Computed values

DFT-r2SCAN run on Ta3Nb2C5 in C2/m, Hf substituting for Ta (site 2 of 2), 11.1% Hf finished: electronic density of states near the Fermi level (within about 0.4 eV) = 0.317 states/eV per atom
DFT-r2SCAN run on Ru₂Cu₃Al₅ in C2/m, monoclinic finished: calculated bandgap energy = 0.0 eV
DFT-PBEsol run on MoAl₅ in P6₃22, hexagonal, cadmium substituting for aluminum (Cd_Al) (site 2 of 3), 1 in 30 finished: electronic density of states near the Fermi level (within about 0.4 eV) = 0.250 states/eV per atom
DFT-PBEsol run on PdNiGe₂ in Pmn2₁, orthorhombic, (100) surface plane, 5.3 Å film finished: electronic density of states near the Fermi level (within about 0.2 eV) = 0.456 states/eV per atom
r²SCAN+rVV10 run on Al₂GaAs₃ in Cmc2₁, orthorhombic finished: harmonic mean of the directional hole effective masses = 0.274 m₀, Voigt–Reuss–Hill shear modulus = 44.35 GPa, Hill Young's modulus E_H = 111.5 GPa, maximum zone-centre phonon frequency ω_max of the modelled cell = 362.3 1/cm
AM05 run on Au2Cu in P-3m1, In substituting for Au, 1 in 18 (remark: doubtful: it includes the strain energy of another functional's geometry) finished: substitution energy = -0.3 eV
DFT-HSE06 run on Zr6MnTe2 in P-62m finished: calculated bandgap energy = 0.0 eV
HSE06@PBE run on 2H-tungsten(IV) sulfide in P6₃/mmc, hexagonal, 2D sheet, 3 layers finished: electron affinity χ = 3.7 eV [expt.: WS2 (R3m): electron affinity = 3.62 eV (film, 1 layer, inverse photoemission with UPS)]